europium iron garnet (Eu3Fe5O12)
functional: PBE+U
elastic constant C33: 222 GPa
elastic constant C44: 61.3 GPa
elastic constant C66: 61.3 GPa
experiment: C44 76.2 GPa (ultrasonic velocities)

SrFe12O19 in P63/mmc
functional: r2SCAN+U
remark: the highest of several in any direction; with HSE06's ε∞
LO phonon at Γ: 716 cm⁻¹

monoclinic cupric fluoride
functional: MACE-MPA-0 (a learned potential that was trained on PBE), at its own relaxed structure and not DFT's
formation energy: -1.5 eV/atom
experiment: formation enthalpy -1.86 eV/atom (298 K)

lithium gallium sulfide in Pna2_1, #33
functional: PBE+D3
calculated band gap: 3.1 eV
experiment: band gap 4.15 eV

Pb3BiP3O12 in Cc, #9
functional: vdW-DF-cx
calculated least direct gap: 3.82 eV

tetragonal scheelite BVO
functional: rev-vdW-DF2
lattice constant a: 5.140 Å
lattice constant c: 11.680 Å
experiment: a = 5.147, c = 11.722 Å (tetragonal scheelite type)

CuFeS2 in I-42d
functional: PBE0
remark: in its own antiferromagnetic order
magnetic moment: 0.0 μB/atom

Cs2Hg6S7 in P42nm
functional: LDA
lattice constant a: 13.750 Å
lattice constant c: 4.097 Å
experiment: a = 14.063, c = 4.189 Å (tetragonal, 215 K)

CdI2-type manganese iodide
functional: vdW-DF-cx
spin moment of Mn: 4.39 μB
experiment: ordered moment 4.6 μB (trigonal, for Mn, 1.3 K)

γ-copper iodide in F-43m, #216
functional: rVV10
formation energy: -0.1 eV/atom
experiment: formation enthalpy -67.8 kJ/mol (marshite, 298 K)

GdIn3 in Pm-3m
functional: PBEsol
remark: in its own antiferromagnetic order
magnetic moment: 0.0 μB/atom

monoclinic bismuth iron molybdate
functional: r2SCAN+D3
remark: D3 may have made this false
spin moment of Fe: 3.74 μB

Sn3HgCs2Se8 in P2_12_12_1, #19
functional: HSE06, corrected for spin-orbit coupling
calculated band gap: 2.1 eV
experiment: band gap 1.96 eV (orthorhombic)

HgSO4 in Pmn21
functional: HSEsol
lattice constant a: 6.539 Å
lattice constant b: 4.773 Å
lattice constant c: 4.823 Å
experiment: a = 6.572, b = 4.778, c = 4.812 Å (diffraction, on the paper's own axes)

rubidium iron molybdate in P-3m1, #164
functional: rev-vdW-DF2
calculated band gap: 1.1 eV

Ni3Sn4 in C2/m
functional: rev-vdW-DF2
volume: 18 Å³/atom
experiment: volume 17.86 Å³/atom (diffraction)

Ga3Nb5 in I4/mcm, #140
functional: optB86b-vdW
lattice constant a: 10.296 Å
lattice constant c: 5.047 Å
experiment: a = 10.32, c = 5.06 Å (W5Si3 type)

B19 PtTi in Pmma, #51
functional: rev-vdW-DF2
formation energy: -0.9 eV/atom

Sn3ZnCs2Se8 in P2_12_12_1, #19
functional: PBE
remark: it relaxed far from the starting structure
formation energy: -0.7 eV/atom

vulcanite CuTe in Pmmn
functional: rVV10
lattice constant a: 3.294 Å
lattice constant b: 4.047 Å
lattice constant c: 7.128 Å
experiment: a = 3.154, b = 4.093, c = 6.962 Å (vulcanite, orthorhombic Pmmn, on the paper's own axes)

NaGe3P3 in Pmc2_1, #26
functional: PBE
formation energy: -0.2 eV/atom

chalcopyrite-type ZGP
functional: r2SCAN
isotropic shear modulus: 55.1 GPa
isotropic Poisson's ratio: 0.235
elastic constant C11: 135 GPa
elastic constant C12: 57.8 GPa
elastic constant C13: 61.6 GPa
elastic constant C33: 138 GPa

BaIn2O4 in P21/c
functional: HSE06
calculated band gap: 2.8 eV
experiment: band gap 2.8 eV (monoclinic, powder, diffuse reflectance)

Re2O7 in P212121
functional: optB88-vdW
formation energy: -1.7 eV/atom
experiment: formation enthalpy -1240.1 kJ/mol (298 K)